Computed values

formula; symmetry; system; theory; result; experiment
orthorhombic Cu₃AsS₄; Pmn2₁, orthorhombic; point defect Ni_Cu (site 1 of 2), substitution level 1/12; r2SCAN; "cell length a 7.370 Å; lattice parameter b 6.379 Å; length of lattice vector c 6.127 Å; ⟨d_NN⟩ (dopant site, 4-fold coordination) 2.185 Å; relative variation of the volume per atom -0.497 %"; -
In3Ga2PAs4; Cm; -; r2SCAN; "cell length a 13.80 Å; lattice parameter b 4.161 Å; length of lattice vector c 10.20 Å"; -
monoclinic CsAgS₃; C2/c, monoclinic; point defect Sb_S (6-fold site), substitution level 1/24; r2SCAN; "cell length a 6.165 Å; lattice parameter b 13.45 Å; length of lattice vector c 7.663 Å; ⟨d_NN⟩ (dopant site, 2-fold coordination) 2.431 Å; relative variation of the volume per atom 2.126 %"; -
hexagonal Zr₆FeSn₂; P-62m, hexagonal; -; r2SCAN; "cell length a 8.015 Å; length of lattice vector c 3.464 Å; ρ 7.244 g/cc; ⟨d_NN⟩ 2.823 Å; mean nearest-neighbour (NN) distance of zirconium for a coordination number of 2 2.799 Å"; a = 7.994, c = 3.465 Å (polycrystal, powder X-ray diffraction)
tetragonal MgZr₃; P4/mmm, tetragonal; -; r2SCAN; "cell length a 3.163 Å; length of lattice vector c 9.255 Å"; -
Pt4Cu3; I4/mmm; Ni substituting for Pt (site 1 of 2), 1 in 20; r2SCAN; "cell length a 2.733 Å; length of lattice vector c 25.44 Å; ⟨d_NN⟩ (dopant site, 12-fold coordination) 2.676 Å; relative variation of the volume per atom -0.869 %"; -
tetragonal Nb₅B₂P; I4/mcm, tetragonal; point defect Se_P, x_Se = 25%; r2SCAN; "cell length a 6.217 Å; length of lattice vector c 11.56 Å; ⟨d_NN⟩ (dopant site, 10-fold coordination) 2.718 Å; relative variation of the volume per atom 0.657 %"; -
TiTaC; P3m1; -; r2SCAN; "cell length a 3.078 Å; length of lattice vector c 4.916 Å; ρ 9.912 g/cc; ⟨d_NN⟩ 2.155 Å; minimum atomic pair distance r_min 2.144 Å"; -
monoclinic WAl₃; C2/m, monoclinic; -; r2SCAN; "cell length a 16.35 Å; lattice parameter b 3.610 Å; length of lattice vector c 8.300 Å; cell angle beta (conventional cell) 102.1 degrees"; -
tetragonal ordered Hf₀.₇₅Ti₀.₂₅Ir₃; P4/mmm, tetragonal; -; r2SCAN; "cell length a 3.922 Å; length of lattice vector c 15.67 Å"; -
monoclinic Pb₃SSeTe; P2₁/m, monoclinic; point defect I_Se, substitution level 1/4; r2SCAN; "cell length a 8.638 Å; lattice parameter b 4.419 Å; length of lattice vector c 11.05 Å; ⟨d_NN⟩ (dopant site, 4-fold coordination) 3.307 Å; relative variation of the volume per atom 0.794 %"; -
cubic Ti₃Pt; Pm-3n, cubic; -; r2SCAN; cell length a 5.023 Å; a = 5.032 Å (A15)